First-principles data

DFT-PBEsol run on Si5C3Ge2 (C2) finished: polycrystalline shear wave velocity = 5.260 km/s, Debye temperature (elastic) = 719.4 K
DFT-PBE run on GeSi2N4 (P21/m) finished: a = 7.813 angstrom, b-axis length = 2.994 angstrom, lattice parameter c = 7.850 angstrom, β (conventional cell) = 119.7 degrees
PET-OMAD-S+D3(BJ) (machine-learned potential) run on Bi2SrO4 (C2/m) finished: atomic volume = 16 A^3/atom
DFT-PBEsol run on RuTiO4 (Cmmm) finished: magnetic moment per atom = 0.2 Bohr magnetons per atom
DFT-PBEsol run on NiIr2Si6(100) surface (I4/mmm), 3.9 Å thick layer (remark: doubtful) finished: average DOS within approximately ±0.2 eV of the Fermi level = 0.454 states/eV per atom
PET-MAD-S 1.6 (machine-learned potential) run on Si2GeC (P-4m2) finished: Hill-averaged shear modulus GH = 73.85 GPa, aggregate Young's modulus Y (VRH) = 184.8 GPa, isotropic Poisson ratio (VRH) = 0.251, polycrystalline P-wave velocity = 7.542 km/s, polycrystalline shear wave velocity = 4.348 km/s, Debye temperature (elastic) = 583.2 K
DFT (LDA) run on SnGeSe2 (Pmc21), free-standing 2D crystal, layer count 2 finished: conduction-band effective mass = 0.35 m_0
DFT-PBE run on ZnMgSiGeO6 (R3) finished: mixing energy relative to MgZnGe2O6 and MgZnSi2O6 in the R3 structure = 5.882 meV/atom
DFT (LDA) run on Mg3S2Se (P-3m1), As substituting for Se (AsSe), 1/4 substitution finished: substitutional energy = 2.3 eV
DFT-PBEsol run on Ga7As3PSb3 (P1), Si substituting for Ga (SiGa) (site 4 of 7), 1/14 substitution (remark: doubtful: it includes the strain energy of another functional's geometry) finished: substitutional energy = 0.9 eV
DFT-HSE06 run on Ga4Se3S, Cd substituting for Ga (CdGa) (site 4 of 4) in a sheet, 1/16 substitution finished: calculated largest gap near EF = 1.803 eV, calculated energy gap between occupied and unoccupied states = 0.839 eV, net magnetic moment of the simulation cell (spin only) = 1 Bohr magnetons, highest spin moment of any atom = 0.168 Bohr magnetons
DFT-r2SCAN run on WO3 (Cmcm), neutral W vacancy, 32-atom cell (remark: doubtful: the moment doesn't fit the electron count, so bands are partly filled on this k-mesh) finished: net magnetic moment of the simulation cell (spin only) = 1.322 Bohr magnetons, highest spin moment of any atom = 0.762 Bohr magnetons
MACE-MPA-0 (machine-learned potential) run on Nb2CAs MAX phase (P63/mmc), P substituting for As (PAs), 1/8 substitution finished: substitutional energy = -0.4 eV
r2SCAN+D3(BJ)-ATM run on In6PAs5 (P3m1), neutral As vacancy (VAs) (site 4 of 5), 36-atom supercell (remark: doubtful: the moment doesn't fit the electron count, so bands are partly filled on this k-mesh) finished: net magnetic moment of the simulation cell (spin only) = 0.875 Bohr magnetons, highest spin moment of any atom = 0.065 Bohr magnetons
HSE06@PBE run on alpha-Al2O3 (R-3c), (10-11) surface, 7.9 Å film finished: calculated VBM–CBM gap = 5.5 eV [experimental value: bulk Al2O3 (R-3c): band gap = 8.8 eV]
DFT-PBE run on Cs2ClBr (R-3m), S substituting for Br, 1 in 7 finished: substitutional energy = 3.1 eV